When YInGa₂N₄ (P3m1, No. 156) is calculated with PET-OMat-S (machine-learned potential), the polycrystalline shear modulus in the Voigt-Reuss-Hill approximation is 52.43 GPa, the Young's modulus E in the Hill approximation is 138.1 GPa, the elastic constant C11 is 210.9 GPa, the elastic constant C12 is 79.63 GPa, the elastic constant C13 is 78.09 GPa and the elastic constant C33 is 242.1 GPa.
When BeZn₃SeTe₃ (Pmm2, No. 25) is calculated with PET-OMat-S (machine-learned potential), the K0 is 48 GPa.
We ran LDA on Ca₄LaY₃Zn₄ (Cm, No. 8) (remark: doubtful: it includes the strain energy of another functional's geometry) and found that its formation energy from the elements is -0.1 eV/atom.
We ran r2SCAN on B₄NPAs₂ (Pm, No. 6) and found that its formation energy from the elements is -0.1 eV/atom.
We ran optB88-vdW on SrZrO₃ (Pnma, No. 62) (shear strain of +6.75% between the [010] and [100] directions) and found that its theoretical direct gap Eg,dir is 3.596 eV.
When BeZn2STeSe (C2) is calculated with r²SCAN+D3(BJ), the direction-averaged optical dielectric constant is 6.413 and the orientationally averaged refractive index in the long-wavelength limit is 2.532.
When Mg4HgS5 (R3m) is calculated with BLYP, the atomic volume is 25 Å³/atom.
We ran PBEsol on NaTlSe₂S (Cm, No. 8) (remark: doubtful) and found that its static dielectric constant κ is 22.
When Hf₃S₄Te₂ (C2/m, No. 12) is calculated with r²SCAN+D3(BJ) (remark: without LO-TO splitting), the top zone-centre optical mode is 324 1/cm.
We ran PBEsol on CsRhS₂ (Immm, No. 71) and found that its max. Γ phonon freq. (computed cell) is 409.9 1/cm.
We ran r2SCAN on SnPbSi (P3m1) and found that its atomic volume is 32 Å³/atom.
When YInO3 (Pnma) (-0.8% biaxial strain in the (010) plane) is calculated with r2SCAN, the atomic volume is 13 Å³/atom. In the lab, unstrained YInO3 (P63cm) shows a volume of 13.86 Å³/atom (diffraction).
When RbCa2O6At (R-3) is calculated with r²SCAN+D3(BJ)-ATM, the static dielectric constant κ is 9.
When Ca₂C (Fm3̄m, No. 225) is calculated with PBEsol, the atomic volume is 20 Å³/atom.
When SrAsPN4 (Cc) is calculated with PET-MAD-S 1.6 (machine-learned potential), the K0 is 104 GPa.
When CsYTe₂ (R3m, No. 160) is calculated with PET-OMat-S+D3(BJ) (machine-learned potential), the atomic volume is 38 Å³/atom.